## h-BN, +3% (0001) biaxial strain
GLLB-SC results
calculated smallest direct gap: 6.105 eV
observed: BN (hexagonal (layered), P63/mmc): smallest direct gap = 6.42 eV (film, 300 K, photocurrent excitation spectroscopy)

## LaLuO3 in P-3m1, trigonal
MACE-MPA-0+D3(BJ) (machine-learned potential) results
remark: without LO-TO splitting
highest zone-center phonon: 531 cm-1

## LaFe2B2 in Fddd, orthorhombic
GGA-PBE results
volume: 13.1 Å³/atom

## V in Im-3m, cubic
GGA-PBE results
volume: 13.5 Å³/atom
observed: volume = 13.72 Å³/atom (diffraction)

## NaLiS2 in P63/mmc, hexagonal
DFT-LDA results
volume: 17.9 Å³/atom

## MgAg2SiS4 in I-42m, tetragonal
GGA-PBEsol results
volume: 21.1 Å³/atom

## Fe5Co4Pd in P4/mmm, tetragonal
r²SCAN results
volume: 11.9 Å³/atom

## Pb2F2ClBr in P4mm, tetragonal, ε_[100] = +3%, uniaxial
GGA-PBE results
hole mass (harmonic mean over directions): 1.251 m_e
energy relative to the unstrained cell: 2.591 meV/atom
uniaxial stress, positive in tension: 1.235 GPa

## HgZn2S2Se in Imm2, orthorhombic
HSE06@PBE results
calculated band gap: 1.56 eV

## HfWTa2Si4 in Pm, monoclinic
GGA-PBEsol results
density: 11.40 g/cm³
mean distance to the nearest neighbour: 2.537 Å
lattice constant a: 4.941 Å
lattice constant b: 3.962 Å
lattice constant c: 6.224 Å
β of the conventional cell: 91.44 °

## Mg3ZnO4 in R-3m, rhombohedral
rigid-ion Morse (force field) results
volume: 9.4 Å³/atom

## NbRu2Ti in Fm-3m, cubic
GGA-PBEsol results
remark: without LO-TO splitting
highest zone-center phonon: 216 cm-1